First-principles data

- CGe2PbSi2 (space group P3m1), +1% biaxial strain in the (11-20) plane: DFT (PBEsol) average volume per atom 20.6 A^3/atom
- BaCa2SeO6 (space group R-3): r2SCAN meta-GGA average volume per atom 14.2 A^3/atom
- Sr2PbSe3 (space group P-3m1): MS0 average volume per atom 30.7 A^3/atom
- CaPdCu4 (space group F-43m): r2SCAN meta-GGA average volume per atom 14.4 A^3/atom
- LaNi2Si (space group Pmmn): HSE06 hybrid DFT average volume per atom 17.3 A^3/atom [expt.: LaNi2Si (R-3m): volume 17.63 Å³/atom (293 K, diffraction)]
- Cd3ZnSe4 (space group R3m): Stillinger-Weber (force field) average volume per atom 26.3 A^3/atom
- Ge2Te2SSe (space group Cm): r²SCAN+D3(BJ) average volume per atom 32.2 A^3/atom
- Ru3Zn (space group Pmmm): vdW-DF-cx average volume per atom 13.5 A^3/atom
- Bi4O7 (space group P-1): DFT-LDA average volume per atom 15.0 A^3/atom [expt.: volume 15.47 Å³/atom (diffraction)]
- Mn3Sn (space group P4mm): DFT-LDA average volume per atom 13.1 A^3/atom [expt.: Mn3Sn (P63/mmc): volume 15.77 Å³/atom (diffraction)]
- PPtSc (space group F-43m): sX-LDA average volume per atom 17.5 A^3/atom
- cubic Laves phase Be2Cu: SCAN average volume per atom 8.8 A^3/atom